Computed values

monoclinic TaPt₃ in P2₁/m by revPBE+D3 -> lattice parameter a 4.856 Å, b-axis length 5.521 Å, lattice parameter c 9.248 Å, lattice angle β 100.64 deg
monoclinic CuCd(SeO₃)₂ in P2₁/c, on the r2SCAN structure by r2SCAN0 -> calculated smallest valence-to-conduction band separation at the same k-point 5.43 eV
B1 lanthanum monoantimonide by LDA -> formation enthalpy -1.26 eV atom⁻¹; vs measured: formation enthalpy -261.1 kJ/mol (300 K, direct-reaction isoperibol calorimetry)
monoclinic dilead trioxide in P2₁/c by revPBE+D3 -> cell volume per atom 15.8 Å³/atom; vs measured: volume 15.28 Å³/atom (diffraction)